{"compound": "NaRhSSe", "space_group": "R3m, no. 160", "method": "PBEsol on HSE06 bands + spin-orbit coupling", "electron mobility averaged over all directions at 300 K [cm²/(V s)]": 211.9, "electron mobility (⊥ c, 300 K) [cm²/(V s)]": 249.9, "c-axis electron mobility at 300 K [cm²/(V s)]": 135.8}
{"compound": "PbSiC3", "space_group": "R-3m", "method": "r²SCAN-L", "remark": "doubtful: it includes the strain energy of another functional's geometry", "formation energy from the elements [eV atom⁻¹]": 0.93}
{"compound": "ordered Zr₀.₅Ti₀.₅CoCuIn", "space_group": "P4̄m2, no. 115", "method": "PET-MAD-S 1.6 (machine-learned potential)", "remark": "without LO-TO splitting", "highest optical phonon frequency at Γ [cm-1]": 230}
{"compound": "HfPtPd2", "space_group": "P4/mmm", "method": "MACE-MPA-0 (machine-learned potential)", "bulk modulus K [GPa]": 219}
{"compound": "SnGe2SiO8", "space_group": "Immm", "method": "DSH", "calculated band gap [eV]": 5.60}
{"compound": "barium yttrium silver oxide Ba₂YAgO₄", "space_group": "P4/mmm, no. 123", "method": "MACE-MPA-0+D3(BJ) (machine-learned potential)", "lowest ω_opt(Γ) (< 0 if imaginary) [cm-1]": -48.17}
{"compound": "Cd₃Zn₃S₂Te₄", "space_group": "P3m1, no. 156", "method": "HSE", "calculated band gap [eV]": 0.91}
{"compound": "TiSiC₂", "space_group": "R3m, no. 160", "method": "LDA", "formation energy from the elements [eV atom⁻¹]": -0.08}
{"compound": "Ba-Zn compound Ba₄Zn", "space_group": "I4/m, no. 87", "method": "vdW-DF3-opt1", "V/N [Å3/atom]": 45.6}
{"compound": "MoSeTe", "space_group": "Pm, no. 6", "method": "optB88-vdW", "calculated direct band gap [eV]": 1.116}
{"compound": "rubidium yttrium oxide RbYO₂", "space_group": "R3̄m, no. 166", "system": "at the lattice parameters of RbLaO₂", "method": "HSE06@PBE", "calculated band gap [eV]": 4.57}
{"compound": "zirconium gold germanide ZrAuGe₂", "space_group": "P4/mmm, no. 123", "method": "PET-MAD-S 1.6 (machine-learned potential)", "formation energy from the elements [eV atom⁻¹]": -0.39}
{"compound": "hafnium nitride Hf₃N₂", "space_group": "R3m, no. 160", "method": "GGA-PBEsol", "bulk resistivity at room temperature [μΩ cm]": 89.3}
{"compound": "sodium mercury gallium sulfide NaHg₂GaS₄", "space_group": "I4̄2m, no. 121", "method": "BLYP", "V/N [Å3/atom]": 27.1}
{"compound": "K₂InBiIBr₅", "space_group": "P1, no. 1", "method": "r²SCAN", "V/N [Å3/atom]": 40.3}
{"compound": "ordered SiSe₁.₇₅S₀.₂₅", "space_group": "P3m1, no. 156", "method": "LDA", "formation energy from the elements [eV atom⁻¹]": -0.40}
{"compound": "ordered ZrTa₁.₅Nb₁.₅O₆", "space_group": "P1, no. 1", "method": "r²SCAN", "remark": "doubtful: two programs disagree under PBEsol", "electron effective mass m* [m_e]": 2.56}
{"compound": "BaAg₂GeSSe₃", "space_group": "P1, no. 1", "method": "HSE", "lowest ω_opt(Γ) (< 0 if imaginary) [cm-1]": 28.93}
{"compound": "TiMoVCrC₂", "space_group": "P4mm, no. 99", "method": "PBEsol+DMFT", "calculated band gap [eV]": 0.00}
{"compound": "Mg-La-Pt compound Mg₂LaPt₂", "space_group": "I4/mmm, no. 139", "method": "r²SCAN", "V/N [Å3/atom]": 21.1}
{"compound": "In2B4As3Bi3", "space_group": "P3m1", "method": "PET-OMAD-S (machine-learned potential)", "bulk modulus K [GPa]": 67}
{"compound": "In₂Ga₃AsBi₄", "space_group": "R3m, no. 160", "method": "HSE12s", "density of states N(E) averaged over approximately EF ± 0.2 eV [states/eV per atom]": 0.077}
{"compound": "orthorhombic LaScO3", "space_group": "Pnma", "system": "+1.6% biaxial strain in the (001) plane", "measured": "unstrained LaScO3 (Pnma): band gap 6.0 eV (onset of optical conductivity)", "method": "GGA-PBEsol", "calculated direct band gap [eV]": 3.973}
{"compound": "Ti-In compound TiIn₃", "space_group": "I4/mmm, no. 139", "method": "HSE", "lowest ω_opt(Γ) (< 0 if imaginary) [cm-1]": 79.28}